Formula & Symmetry & Case & Method & V/N [Å^3/atom] & lab value \\
\hline
Rb$_{2}$(IO$_{3}$)(NO$_{3}$) & Cm & - & r2SCAN & 17.8 & - \\
KBaScF$_{6}$ & Imm2 & - & r2SCAN & 15.7 & - \\
LiC & Cmcm & - & r2SCAN & 8.3 & LiC (Immm): volume = 11.99 Å³/atom (diffraction) \\
SrHgTl$_{2}$ & P4/mmm & - & r2SCAN & 29.4 & - \\
La$_{2}$SnPo & R$\bar{3}$m & no spin & r2SCAN & 36.9 & - \\
cesium tetrachloromercurate (Cs$_{2}$HgCl$_{4}$) & Pnma & - & r2SCAN+rVV10 & 34.4 & volume = 35.76 Å³/atom (295 K, diffraction) \\
Pd$_{2}$AsSe$_{3}$ & P2$_{1}$ & - & r2SCAN+rVV10 & 19.5 & - \\
LiBeSb & F$\bar{4}$3m & - & r2SCAN & 18.3 & LiBeSb (P63mc): volume = 16.78 Å³/atom (diffraction) \\
LiAuPo & P63/mmc & - & r2SCAN+rVV10 & 25.0 & - \\
ZrGeH & Cmcm & - & r2SCAN & 13.5 & - \\
SrMg$_{2}$Pt$_{2}$ & I4/mmm & - & r2SCAN & 21.6 & - \\
potassium scandium molybdate (KScMo$_{2}$O$_{8}$) & P$\bar{3}$m1 & - & r2SCAN & 17.4 & - \\
TiMnCo3Sn & P3m1 & - & r2SCAN & 13.2 & - \\
BaZrTeO$_{6}$ & P312 & - & r2SCAN & 16.2 & - \\
InSnSbO6 & Cm & - & HSE06 & 12.9 & - \\
Lu2B2N & R-3m & - & r2SCAN & 12.0 & - \\